First-principles data

1. ZrCoRhGa (space group F-43m, no. 216): r2SCAN maximum integrated spin magnetization within an atomic sphere 1.46 Bohr magnetons
2. CrPd9Sb2 (space group P4/mmm, no. 123): r2SCAN maximum integrated spin magnetization within an atomic sphere 3.54 Bohr magnetons
3. ScZr3Co2 (space group Pmc2_1, no. 26): r2SCAN maximum integrated spin magnetization within an atomic sphere 1.10 Bohr magnetons, average spin splitting within 1 eV below the valence band maximum 0.033 eV, average spin splitting in the lowest 1 eV of unoccupied states 0.026 eV, relative energy of the lowest-lying non-altermagnetic spin structure (lowest altermagnet taken as zero) 1.4 meV per magnetic atom
4. CuSe6Cl2 (space group P-1, no. 2): r²SCAN+rVV10 maximum integrated spin magnetization within an atomic sphere 0.43 Bohr magnetons
5. GdTe2 (space group P4/nmm, no. 129): r²SCAN+rVV10 maximum integrated spin magnetization within an atomic sphere 7.05 Bohr magnetons
6. GdMg3 (space group Fm-3m, no. 225): r2SCAN maximum integrated spin magnetization within an atomic sphere 7.43 Bohr magnetons
7. MnAgAu4Al2 (space group R-3m, no. 166): r2SCAN maximum integrated spin magnetization within an atomic sphere 4.04 Bohr magnetons
8. Rb2NbCl5F (space group I4mm, no. 107): r²SCAN+rVV10 maximum integrated spin magnetization within an atomic sphere 0.41 Bohr magnetons
9. FePd12Al3 (space group P4/mmm, no. 123): r2SCAN maximum integrated spin magnetization within an atomic sphere 3.56 Bohr magnetons
10. C30H28Cu2N6O12 (space group P-1, no. 2): r²SCAN+rVV10 maximum integrated spin magnetization within an atomic sphere 0.64 Bohr magnetons
11. VRu6Si5 (space group Cmmm, no. 65): r2SCAN maximum integrated spin magnetization within an atomic sphere 1.04 Bohr magnetons
12. CuWO4 (space group P-1, no. 2): r²SCAN+U maximum integrated spin magnetization within an atomic sphere 0.72 Bohr magnetons [experimental value: CuWO4 (triclinic cuproscheelite, P-1): ordered moment 0.67 μB (for Cu)]